First-principles data

tetragonal BeCoSi (P4/nmm, #129) was studied in r²SCAN, where its incompressibility equals 155 GPa.
Within r²SCAN, tetragonal FeTa2 (I4/mcm, #140) is found to have an incompressibility of 209 GPa.
RbLi2YF6 (P21) was studied in r²SCAN, where its incompressibility equals 54 GPa.
Within r²SCAN, ZnTaWO6 (Cmmm) is found to have an incompressibility of 228 GPa.
Within r²SCAN, cubic AgGdMg2 (Fm-3m, #225) is found to have an incompressibility of 50 GPa.
full-Heusler Fe2GeTi was studied in r²SCAN, where its incompressibility equals 233 GPa.
C15 Be2Cu was studied in r²SCAN, where its incompressibility equals 146 GPa.
Within r²SCAN+U, monoclinic CoNa2O3 (C2/m, #12) is found to have an incompressibility of 114 GPa.
Within r²SCAN, monoclinic CaO6V2 (C2/m, #12) is found to have an incompressibility of 62 GPa. Experiment gives CaO6V2 (C2/m) a bulk modulus of 49.1 GPa (powder, high-pressure synchrotron X-ray diffraction).
cubic Au4InY (F-43m, #216) was studied in PBE, where its incompressibility equals 106 GPa.
MnGaB (Cmmm) was studied in r²SCAN, where its incompressibility equals 133 GPa.
Within r²SCAN, rhombohedral Ag2Ba2Hg6Pt9 (R-3m, #166) (no spin) is found to have an incompressibility of 123 GPa.
Within r²SCAN, cubic HInNi3 (Pm-3m, #221) is found to have an incompressibility of 183 GPa.
Gd2NiCu3 (Pmc21) was studied in PBE, where its incompressibility equals 81 GPa.
Within r²SCAN, monoclinic O5Pb2Te (C2/c, #15) is found to have an incompressibility of 80 GPa.
orthorhombic PRuTi (Pnma, #62) (no spin) was studied in r²SCAN, where its incompressibility equals 232 GPa.